{"formula": "ordered Sc0.6In0.4N", "sg": "C2/m, no. 12", "xc": "GGA-PBE", "unit-cell edge length a [Å]": 10.71, "unit-cell parameter b [Å]": 3.266, "lattice parameter c [Å]": 7.970}
{"formula": "zinc-blende GaAs", "sg": "F-43m", "case": "Ge substituting for As, 1 in 16", "xc": "GGA-PBEsol", "unit-cell edge length a [Å]": 5.691, "mean distance between the dopant and its 4 nearest neighbours [Å]": 2.426, "relative variation of the volume per atom [%]": 0.068}
{"formula": "ordered Ge0.5Si0.5O2", "sg": "Cmmm, no. 65", "case": "-1.5% biaxial strain in the (001) plane, {001} in the parent tetragonal cell", "xc": "GGA-PBEsol", "unit-cell edge length a [Å]": 5.971, "unit-cell parameter b [Å]": 6.037, "lattice parameter c [Å]": 2.826}
{"formula": "O3-NaO2Rh", "xc": "GGA-PBEsol", "unit-cell edge length a [Å]": 3.121, "lattice parameter c [Å]": 15.23, "calculated density [g/cm3]": 6.125, "nearest-neighbor distance averaged over all atoms [Å]": 2.137, "shortest interatomic distance [Å]": 2.059, "experiment": "a = 3.097, c = 15.527 Å (diffraction)"}
{"formula": "Ga2TiZn", "sg": "P4/mmm, no. 123", "case": "substitutional magnesium impurity at the zinc site (Mg_Zn), 1/8 substitution", "xc": "GGA-PBE", "unit-cell edge length a [Å]": 3.985, "lattice parameter c [Å]": 3.886, "mean distance between the dopant and its 12 nearest neighbours [Å]": 2.823, "relative variation of the volume per atom [%]": 0.950}
{"formula": "AlB2-type hafnium diboride", "sg": "P6/mmm, no. 191", "case": "with +1.6% equibiaxial strain applied parallel to (0001)", "xc": "GGA-PBEsol", "unit-cell edge length a [Å]": 3.176, "lattice parameter c [Å]": 3.421, "experiment": "unstrained HfB2 (hexagonal, P6/mmm): a = 3.142, c = 3.476 Å"}
{"formula": "ordered In0.5Ga0.5N", "sg": "R-3m, no. 166", "case": "substitutional scandium impurity at the indium site (Sc_In), 1/7 substitution", "xc": "GGA-PBE", "unit-cell edge length a [Å]": 3.166, "lattice parameter c [Å]": 15.57, "mean distance between the dopant and its 6 nearest neighbours [Å]": 2.283, "relative variation of the volume per atom [%]": -0.905}
{"formula": "ordered Ge0.25Si0.75O2", "sg": "Cmmm, no. 65", "case": "substitutional silver impurity at the silicon site (Ag_Si) (site 2 of 2), 1/6 substitution", "xc": "GGA-PBE", "unit-cell edge length a [Å]": 6.166, "unit-cell parameter b [Å]": 6.302, "lattice parameter c [Å]": 5.577, "mean distance between the dopant and its 6 nearest neighbours [Å]": 2.014, "relative variation of the volume per atom [%]": 6.872}
{"formula": "S8Sn3Zr", "sg": "R-3m, no. 166", "case": "substitutional iodine impurity at the sulfur site (I_S) (next to 3 Sn), 1/32 substitution", "xc": "GGA-PBE", "unit-cell edge length a [Å]": 7.540, "lattice parameter c [Å]": 18.26, "mean distance between the dopant and its 3 nearest neighbours [Å]": 3.052, "relative variation of the volume per atom [%]": 1.937}
{"formula": "F4FeNi", "sg": "Cmmm, no. 65", "xc": "GGA-PBEsol", "unit-cell edge length a [Å]": 6.639, "unit-cell parameter b [Å]": 6.745, "lattice parameter c [Å]": 3.094, "calculated density [g/cm3]": 4.568, "nearest-neighbor distance averaged over all atoms [Å]": 2.006, "shortest interatomic distance [Å]": 2.000}
{"formula": "AgAl5", "sg": "P2/m, no. 10", "xc": "LDA", "unit-cell edge length a [Å]": 4.845, "unit-cell parameter b [Å]": 2.886, "lattice parameter c [Å]": 6.803, "calculated density [g/cm3]": 4.239, "nearest-neighbor distance averaged over all atoms [Å]": 2.784, "conventional unit-cell parameter β [degrees]": 90.25}
{"formula": "Al2Cu", "case": "(100)-oriented film, approximately 9 Å thick", "xc": "GGA-PBE", "unit-cell edge length a [Å]": 4.839, "unit-cell parameter b [Å]": 6.080, "nearest-neighbor distance averaged over all atoms [Å]": 2.487, "thickness between the outermost atoms [Å]": 7.328}